| crystal | space group | system | method | remark | result | measured |
|---|---|---|---|---|---|---|
| magnetite (Fe3O4) | Fd-3m | Zn substituting for Fe (4-fold site), 1 in 12 | LDA+U | - | density of states within about 0.4 eV of the Fermi level 0.221 states/eV per atom; spin polarisation near the Fermi level -96.57 %; net spin moment of the cell 22 μB; largest spin moment on one atom 3.931 μB | - |
| TiGeSi | No. 15 | - | PW91 | - | density of states within about 0.2 eV of the Fermi level 0.360 states/eV per atom | - |
| NiAgCu2 | No. 119 | - | LDA | doubtful: it includes the strain energy of another functional's geometry | formation energy 0.14 eV per atom | - |
| spinel CdAl2S4 | No. 227 | - | PBE | - | volume 19.9 Å³ per atom | CdAl2S4 (I-4): volume = 22.82 Å³/atom (diffraction) |
| Ca3VCAs2 | P-6m2 | - | PBEsol | - | density of states within about 0.4 eV of the Fermi level 0.610 states/eV per atom; spin polarisation near the Fermi level 26.66 %; largest spin moment on one atom 1.934 μB | - |
| Sb2SeTe2 | No. 160 | - | HSE06@PBE | - | calculated band gap 0.22 eV | Sb2SeTe2 (R-3m): band gap = 0.34 eV (296 K, optical transmission) |
| HfMoCN | No. 156 | point defect V_Mo^{0}, vs. pure elements, 36 atoms/cell | SevenNet-l3i5 (machine-learned potential) | - | formation energy 3.55 eV | - |
| NaBiZrTiO6 | No. 8 | - | PBE | doubtful | mean electron effective mass 2.45 electron masses | - |
| HfTiO4 | Pc | (010) surface, 10.5 Å film | LAK | doubtful: it includes the strain energy of another functional's geometry | surface energy 0.89 J/m² | - |
| Mo6IrCu | No. 123 | - | PBE | - | formation energy 0.10 eV per atom | - |
| La5YO9 | No. 8 | point defect V_O^{0} (site 5 of 9), 30 atoms per supercell | revPBE | - | calculated widest gap near the Fermi level 3.057 eV; calculated gap between filled and empty levels 0.499 eV | - |
| TbLaCo4 | F-43m | neutral Co-on-Tb antisite, 24-atom cell | PBEsol | - | mean outward shift of the defect site's first shell of neighbours -0.072 Å; largest shift of a host atom 0.098 Å | - |
| Pb6SeSTe4 | No. 65 | - | TPSS | doubtful: it includes the strain energy of another functional's geometry | energy of mixing from Pb3SeTe2 and Pb3STe2 in the I4/mmm structure 0.664 meV/atom | - |
| SiS2 | - | sheet | PBEsol | - | electron affinity 3.23 eV | - |
| BiSb3Te6 | No. 8 | - | PBE+D3(BJ) | - | lattice constant a 15.22 Å; lattice constant b 4.256 Å; lattice constant c 9.692 Å | - |
| stishovite (SiO2) | P42/mnm | (110) surface, 5.9 Å film | PBE | - | ionization potential 8.06 eV | SiO2 (amorphous): ionisation energy = 9.4 eV |
| GeSc2SeTe3 | No. 44 | (010) surface plane, film 5.8 angstroms in thickness | HSE06 | - | calculated smallest direct gap 1.735 eV | - |
| Zn5Se4Te | No. 119 | (100) surface plane, film 8.3 angstroms in thickness | LDA | doubtful: it includes the strain energy of another functional's geometry | surface energy 0.55 J/m² | - |
| Ga3Te2S | - | sheet | HSE06 | - | electron affinity 3.24 eV | - |
| Sn2Ge3SiN8 | No. 12 | point defect V_N^{0} (next to 1 Ge, 1 Si and 2 Sn), vs. pure elements, 28 atoms/cell | MACE-MPA-0 (machine-learned potential) | - | formation energy 1.56 eV | - |
| SnSiO4 | P-421m | - | PBE | - | calculated smallest direct gap 1.791 eV | - |
| CoCuAl | No. 216 | (110) surface plane, film 5.8 angstroms in thickness | PBEsol | doubtful | net magnetic moment 0.24 μB per atom | - |
| Sr4SSe3 | No. 166 | (10-10) surface plane, film 3.8 angstroms in thickness | PBEsol | - | surface energy 0.82 J/m² | - |
| Ru2Rh | C2/m | (001) surface, 6.1 Å film | r2SCAN | - | density of states within about 0.2 eV of the Fermi level 1.341 states/eV per atom | - |
| W2Se3Te | C2/m | - | r2SCAN+D3(BJ) | - | volume 21.9 Å³ per atom | - |
| D019 Mg3Sn | - | (0001) surface plane, film 10.3 angstroms in thickness | r2SCAN+SOC | - | density of states within about 0.2 eV of the Fermi level 0.366 states/eV per atom | - |
| MgGeN2 | P3m1 | (11-20) surface, 8.1 Å film | PBE+D3 | - | ionization potential 4.93 eV | - |
| Ge5C | P-1 | neutral Ge vacancy (site 4 of 5), 24-atom cell | r2SCAN | - | density of states within about 0.4 eV of the Fermi level 0.238 states/eV per atom | - |
| TaNb | - | (010) film, ~14 Å thick ({110} of the parent cubic lattice), outermost Nb replaced by V | PBEsol | - | work function 4.55 eV | - |
| Ta2O5 | No. 65 | (010) surface plane, film 13.1 angstroms in thickness | vdW-DF-cx | doubtful: it includes the strain energy of another functional's geometry | surface energy 0.95 J/m² | - |
| SnSi | Pmma | (100) surface, 6.3 Å film, hydrogen-capped | PBE+D3(BJ) | - | ionization potential 4.71 eV | - |
| Th2N2Se | No. 139 | point defect V_Th^{0}, vs. pure elements, 25 atoms/cell | r2SCAN | - | formation energy 12.81 eV | - |